DFT results

Within DFT-PBEsol, cubic BaZrO3 (Pm-3m) (remark: doubtful) is found to have a direction-averaged hole mass m_h (harmonic mean) of 1.204 mₑ. Within DFT-PBEsol, Sn3SiC4 (P-43m) (+0.5% biaxial strain in the (001) plane) is found to have a direction-averaged hole mass m_h (harmonic mean) of 0.499 mₑ, an E(ε) − E(0) of 0.531 meV/atom and an average in-plane stress (tensile positive) of 1.254 GPa. MnCaO2 (I41/amd, #141) was studied in DFT-PBE (remark: doubtful), where its direction-averaged hole mass m_h (harmonic mean) equals 1.362 mₑ. Within DFT-PBEsol, HgZn3Se2Te2 (Pmm2) (+0.5% uniaxial strain along [100]) (remark: doubtful: the gap is so narrow that the bands may be inverted) is found to have a direction-averaged hole mass m_h (harmonic mean) of 0.087 mₑ. Within DFT-PBEsol, ordered BaZr0.5Ti0.5O3 (P4/mmm, #123) (+3% uniaxial strain parallel to [110]) is found to have a direction-averaged hole mass m_h (harmonic mean) of 1.281 mₑ, an E(ε) − E(0) of 9.147 meV/atom and a σ_uniaxial (tensile > 0) of 7.335 GPa. Sn3SiO8 (Pmmm) was studied in DFT-PBEsol, where its direction-averaged hole mass m_h (harmonic mean) equals 1.755 mₑ. tetragonal perovskite TiPbO3 was studied in DFT-PBEsol, where its direction-averaged hole mass m_h (harmonic mean) equals 0.469 mₑ. TiMg4SiO8 (P3m1, #156) was studied in DFT-PBEsol, where its direction-averaged hole mass m_h (harmonic mean) equals 2.873 mₑ, its G_VRH equals 56.81 GPa, its E_Hill equals 146.5 GPa, its elastic tensor component C11 equals 166.6 GPa and its elastic tensor component C12 equals 75.90 GPa. TaPb2FeO6 (C2/m, #12) was studied in mBJ, where its direction-averaged hole mass m_h (harmonic mean) equals 0.584 mₑ and its maximum site-projected spin moment equals 4.165 μ_B. As measured, TaPb2FeO6 (alloy, R3m) has an ordered moment of 3.08 μB (for Fe, 10 K, neutron powder diffraction). ordered CuGa0.5Al0.5S2 (I-4, #82) ((001) biaxial strain, ε = +1.5%) was studied in DFT-PBE, where its direction-averaged hole mass m_h (harmonic mean) equals 0.533 mₑ, its E(ε) − E(0) equals 2.304 meV/atom and its average in-plane stress (tensile positive) equals 1.330 GPa. Li2BaS2 (P-3m1, #164) was studied in DFT-PBEsol, where its direction-averaged hole mass m_h (harmonic mean) equals 0.658 mₑ. Within vdW-DF, Zn2GeSiN4 (Pc) is found to have a direction-averaged hole mass m_h (harmonic mean) of 1.091 mₑ. Within DFT-PBE, InGaSe2 (I222) (+2% biaxial strain in the (001) plane, other dimensions held) (remark: doubtful: the gap is so narrow that the bands may be inverted) is found to have a direction-averaged hole mass m_h (harmonic mean) of 0.532 mₑ. Within DFT-PBEsol, GaBN2 (P3m1, #156) is found to have a direction-averaged hole mass m_h (harmonic mean) of 0.710 mₑ, a G_VRH of 138.4 GPa, an E_Hill of 349.6 GPa, an elastic tensor component C11 of 400.4 GPa and an elastic tensor component C12 of 163.2 GPa. Within DFT-PBEsol, Zn2As2O7 (C2/m) is found to have a direction-averaged hole mass m_h (harmonic mean) of 1.764 mₑ. Ba3PbMn4O12 (P-3m1) was studied in DFT-PBE (remark: not the ground state), where its direction-averaged hole mass m_h (harmonic mean) equals 2.906 mₑ and its maximum site-projected spin moment equals 2.692 μ_B. RuCrO3 (R3c, #161) was studied in SCAN (remark: not the ground state; doubtful), where its direction-averaged hole mass m_h (harmonic mean) equals 2.461 mₑ. GaAlCaSe4 (I-4, #82) was studied in DFT-PBEsol (remark: doubtful), where its direction-averaged hole mass m_h (harmonic mean) equals 1.028 mₑ. Mg3H4O5 (P-3m1, #164) (-1% uniaxial strain parallel to [1-100]) was studied in rev-vdW-DF2, where its direction-averaged hole mass m_h (harmonic mean) equals 1.321 mₑ, its E(ε) − E(0) equals 0.532 meV/atom and its σ_uniaxial (tensile > 0) equals -1.706 GPa. Within SCAN, ordered In0.4Al0.6P0.6As0.4 (R3m, #160) (biaxially strained by +2.4% in the (0001) plane, cell otherwise fixed) is found to have a direction-averaged hole mass m_h (harmonic mean) of 0.249 mₑ. Within DFT-PBEsol, ordered Ga0.5Al0.5P0.25As0.75 (Cm, #8) (+2% uniaxial strain parallel to [100]) is found to have a direction-averaged hole mass m_h (harmonic mean) of 0.173 mₑ, an E(ε) − E(0) of 3.293 meV/atom and a σ_uniaxial (tensile > 0) of 2.580 GPa. SnHfTe4 (I-4, #82) ((001) biaxial strain, ε = +2.4%) was studied in DFT-PBEsol (remark: doubtful: the gap is so narrow that the bands may be inverted), where its direction-averaged hole mass m_h (harmonic mean) equals 0.534 mₑ. ordered MgSe0.25Te0.75 (P-4m2, #115) was studied in PBE+D3, where its direction-averaged hole mass m_h (harmonic mean) equals 0.427 mₑ. ZnLiPTe4 (I-4, #82) was studied in mBJ (remark: doubtful), where its direction-averaged hole mass m_h (harmonic mean) equals 0.587 mₑ. Within DFT-PBEsol, alpha-VNaO3 (biaxially strained by +1% in the (100) plane, cell otherwise fixed) (remark: doubtful) is found to have a direction-averaged hole mass m_h (harmonic mean) of 4.571 mₑ. A nanosheet of CdCl2 was studied in PBEsol+D3, where its direction-averaged hole mass m_h (harmonic mean) equals 0.954 mₑ and its average in-plane Young's modulus of the sheet equals 29.48 N/m. ordered In0.5Al0.5P (R3m, #160) ((0001) biaxial strain, ε = +2%) was studied in vdW-DF-cx, where its direction-averaged hole mass m_h (harmonic mean) equals 0.287 mₑ. Within PBE+rVV10L, Cd2WMoO8 (P2) (+2.4% uniaxial strain along [001], other dimensions held) (remark: doubtful) is found to have a direction-averaged hole mass m_h (harmonic mean) of 1.781 mₑ. ordered Ga0.75Al0.25P0.75As0.25 (Cm, #8) (uniaxial ε_[010] = +3%, ε_⊥ = 0) was studied in DFT-PBEsol, where its direction-averaged hole mass m_h (harmonic mean) equals 0.194 mₑ, its E(ε) − E(0) equals 8.247 meV/atom and its σ_uniaxial (tensile > 0) equals 4.337 GPa. Within DFT-PBEsol, B2AlP3 (Imm2, #44) (remark: doubtful: the gap is so narrow that the bands may be inverted) is found to have a direction-averaged hole mass m_h (harmonic mean) of 0.322 mₑ. Within optB88-vdW, Hf4ZrSe10 (P-3m1) (+2.4% biaxial strain in the (0001) plane, other dimensions held) is found to have a direction-averaged hole mass m_h (harmonic mean) of 0.450 mₑ. SnWO5 (Pm) (+3.6% uniaxial strain along [001]) was studied in DFT-r2SCAN, where its direction-averaged hole mass m_h (harmonic mean) equals 2.232 mₑ.